## MoGe2C3 in P63mc
PBEsol results
E_f: 0.5 eV atom⁻¹

## HfZn4SiO8 in I-4
HSE06@PBE results
calculated band gap Eg: 4.3 eV

## PbCl2-type barium iodide
PBEsol results
volume per atom: 39 Å³ per atom
measured: volume = 42.18 Å³/atom (diffraction)

## RhCu in P3m1
PBE results
electronic density of states near the Fermi level (within about 0.2 eV): 1.048 states/eV per atom
average vF: 3.396 10⁵ m/s

## MoNbN2 in P-3m1, uniaxial strain ∥ [0001]: -2%
PET-OMAD-S (machine-learned potential) results
energy difference ΔE with respect to the unstrained lattice: 7.964 meV/atom
uniaxial stress (tension positive): -12.34 GPa

## VMg4N4 in P-43m, +2.4% equibiaxial strain in (110), other strain components zero
optB88-vdW results
calculated band gap Eg: 0.0 eV

## magnesium orthosilicate in P-3m1
SevenNet-0+D3(BJ) (machine-learned potential) results
ΔE (vs. Pnma phase): 63.41 meV/atom

## rutile germanium dioxide in P42/mnm, +2.25% equibiaxial strain in (001), other strain components zero
PBE results
remark: without LO-TO splitting
maximum zone-center phonon frequency (no LO-TO splitting): 738 cm^-1
measured: unstrained GeO2 (rutile-type, P42/mnm): highest zone-centre phonon = 873 cm⁻¹ (300 K, micro-Raman spectroscopy)

## Al2Zr5C3 in R-3m
PBE results
volume per atom: 17 Å³ per atom

## Ba5Cl2Br8 in P4/n
PET-OMAD-S (machine-learned potential) results
remark: without LO-TO splitting
maximum zone-center phonon frequency (no LO-TO splitting): 178 cm^-1

## 4H-silicon carbide in P63mc
HSEsol results
calculated smallest direct gap: 4.340 eV
measured: SiC (3C, F-43m): smallest direct gap = 6.0 eV (298 K)

## FeCaBaH6 in F-43m
PBEsol results
remark: without LO-TO splitting
maximum zone-center phonon frequency (no LO-TO splitting): 1660 cm^-1

## platinum
MACE-MPA-0 (machine-learned potential) results
polycrystalline longitudinal sound velocity: 3.913 km s⁻¹
transverse elastic wave velocity in the polycrystal: 1.543 km s⁻¹
θD from elastic constants: 207.9 K
measured: longitudinal speed of sound = 4080 m/s (fcc, 293 K), transverse speed of sound = 1730 m/s (293 K), Debye temperature = 240 K (calorimetric, low-temperature limit)

## Si7C6Ge in Imm2
PBE+D3(BJ) results
remark: doubtful: it includes the strain energy of another functional's geometry
E_f: -0.1 eV atom⁻¹

## lanthanum yttrium oxide in P-3m1, -1.5% equibiaxial strain in (0001)
PBE0@PBE results
calculated smallest direct gap: 6.569 eV

## SiO2 in P1, -1% biaxial strain in the (001) plane
HSE06@PBE results
calculated band gap Eg: 7.5 eV
measured: unstrained SiO2 (phase not stated): band gap = 8.95 eV

## NiTiSi2 in P4/mmm
PBEsol results
electronic density of states near the Fermi level (within about 0.2 eV): 0.483 states/eV per atom

## NbRuSr2O6 in I4/m
PBE results
cell parameter a: 5.645 Å
length of lattice vector c: 8.045 Å
mass per unit volume: 6.026 g/cm^3
average nearest-neighbour interatomic distance: 2.132 Å
shortest Nb nearest-neighbour distance: 1.993 Å
longest Nb–neighbour distance in the first coordination sphere: 1.993 Å

## PbP in P4/mmm
r2SCAN results
E_f: 0.6 eV atom⁻¹

## HfWTi3C5 in R3m, -1.5% biaxial strain in the (0001) plane
PBE results
strain along the (0001) plane normal: 0.902 %

## magnesium sulfide in F-43m, uniaxial strain ∥ [111]: -0.75%
PBE+D3(BJ) results
calculated smallest direct gap: 3.536 eV

## FeGa2Se4 in I-42m
PBEsol results
electronic density of states near the Fermi level (within about 0.2 eV): 0.347 states/eV per atom
spin polarization near the Fermi level: -99.88 %
largest local spin magnetic moment μ_spin: 3.133 μB

## SnSc2Te4 in R-3m
rVV10 results
C13: 19.22 GPa
C33: 49.35 GPa
C44: 14.03 GPa
Voigt-Reuss-Hill Poisson ratio ν_VRH: 0.276

## AuNaSe in P4/nmm
r²SCAN+rVV10 results
wavenumber of the lowest-lying optical phonon at the Brillouin zone centre (negative if imaginary): -89.23 cm^-1

## lithium arsenate in Pmn21
PBE results
cell parameter a: 6.335 Å
length of lattice vector b: 5.446 Å
length of lattice vector c: 5.029 Å
mass per unit volume: 3.058 g/cm^3
average nearest-neighbour interatomic distance: 1.817 Å
shortest Li nearest-neighbour distance: 1.955 Å
measured: a = 6.276 Å (powder X-ray diffraction, on the paper's own axes), density = 3.07 g/cm³ (orthorhombic, 288 K)

## CsLiNiF6 in F-43m
PBEsol results
calculated band gap Eg: 1.7 eV

## tungsten disulfide, 2D slab
PBEsol results
IP: 5.7 eV

## hafnium nitride iodide, 2D slab
HSE06@PBE results
calculated band gap Eg: 1.9 eV

## molybdenum disulfide, 2D slab
PBEsol results
electron affinity χ: 4.1 eV

## ZrNbO4 in P-4m2
MACE-MPA-0 (machine-learned potential) results
wavenumber of the lowest-lying optical phonon at the Brillouin zone centre (negative if imaginary): 39.43 cm^-1

## Ga4P2AsSb in Cm, +1.5% shear, axes [100] and [010]
PBE results
average nearest-neighbour interatomic distance: 2.434 Å
shortest As nearest-neighbour distance: 2.440 Å
longest As–neighbour distance in the first coordination sphere: 2.512 Å

## Ga3InTeSe3 in P3m1, -0.75% equibiaxial strain in (0001)
r²SCAN+rVV10 results
remark: without LO-TO splitting
maximum zone-center phonon frequency (no LO-TO splitting): 300 cm^-1